Simulation summary

BaLi2Te2 in I4/mmm, no. 139 was studied in PBEsol+D3(BJ), where its atomic volume equals 26.1 A^3/atom.
SnGeSi4 in P3m1, no. 156 was studied in rMS-RPBEl, where its atomic volume equals 23.0 A^3/atom.
Within SG4, AlGaS2Se in Cm, no. 8 is found to have an atomic volume of 22.3 A^3/atom.
Within DFT (PBEsol), K3As in P6_3/mmc, no. 194 is found to have an atomic volume of 36.5 A^3/atom. Experimentally, it has a volume of 36.99 Å³/atom (diffraction).
Within PET-OMat-S+D3(BJ) (machine-learned potential), N2SeS2O2 in C2/c, no. 15 (at 2 GPa) is found to have an atomic volume of 15.1 A^3/atom.
NbTi3Si8 in Cm, no. 8 was studied in r2SCAN meta-GGA, where its atomic volume equals 14.3 A^3/atom.
Within AM05, ZnAl4As4S in R3m (+2.4% biaxial strain in the (0001) plane) is found to have an atomic volume of 23.1 A^3/atom.
Within HISS+SOC, In3SbTe2 in Immm, no. 71 (at 1.5 GPa) is found to have an atomic volume of 28.1 A^3/atom.
Within OFR2, Ru4La4Si3Ge in I4mm, no. 107 is found to have an atomic volume of 21.2 A^3/atom.
Within r2SCAN+D3(BJ), Zr2SnS2Se4 in P3m1 is found to have an atomic volume of 24.7 A^3/atom.
LiPd2Sn in Fm-3m was studied in r2SCAN meta-GGA, where its atomic volume equals 15.6 A^3/atom. In experiments on it, the volume is 15.36 Å³/atom (diffraction).
Within r2SCAN+D3(BJ)-ATM, CaCs2TeS in Ima2, no. 46 is found to have an atomic volume of 43.5 A^3/atom.
ZnIn2SiTe4 in I-42m, no. 121 was studied in r2SCAN meta-GGA, where its atomic volume equals 30.5 A^3/atom.
In4Cd3ZnMg4 in P-43m, no. 215 was studied in r2SCAN+D4, where its atomic volume equals 23.8 A^3/atom.
Within DFT (PBEsol), Zn2Nb in P6/mmm, no. 191 is found to have an atomic volume of 15.0 A^3/atom. Measurements on Zn2Nb (P63/mmc) find a volume of 15.02 Å³/atom (diffraction).
TaAu in P4/nmm was studied in PET-OMAD-S (machine-learned potential), where its atomic volume equals 17.2 A^3/atom.